Computed values

- NbCuNi6 (space group Cmmm), biaxial ε∥ = -1%, (001) plane: r2SCAN (remark: without LO-TO splitting) highest optical phonon frequency at Γ 286 cm-1
- calcium metagermanate perovskite (space group Pnma), biaxial ε∥ = -1.5%, (100) plane: rigid-ion Morse (force field) volume 10.3 Å^3/atom; vs measured: unstrained CaGeO3 (Pnma): volume = 10.32 Å³/atom (diffraction)
- Ti6InGe (space group P-6m2): HISS calculated Eg 0.00 eV
- V7Ru (space group Im-3m): r2SCAN volume 13.2 Å^3/atom
- Rb3NbSeTe3 (space group R3m), biaxial ε∥ = -2.4%, (0001) plane: LDA calculated smallest valence-to-conduction band gap at the same k-point 1.053 eV
- Cu2TeI6 (space group R-3): rVV10 VRH shear modulus G 8.39 GPa, E_Hill 22.00 GPa, elastic stiffness coefficient c11 41.60 GPa, elastic stiffness coefficient c12 17.37 GPa, elastic stiffness coefficient c13 10.60 GPa
- RhPSe (space group P2_13): GW (G₀W₀@r2SCAN) calculated smallest valence-to-conduction band gap at the same k-point 2.142 eV
- AgSn2 (space group Fm-3m): OFR2 volume 24.8 Å^3/atom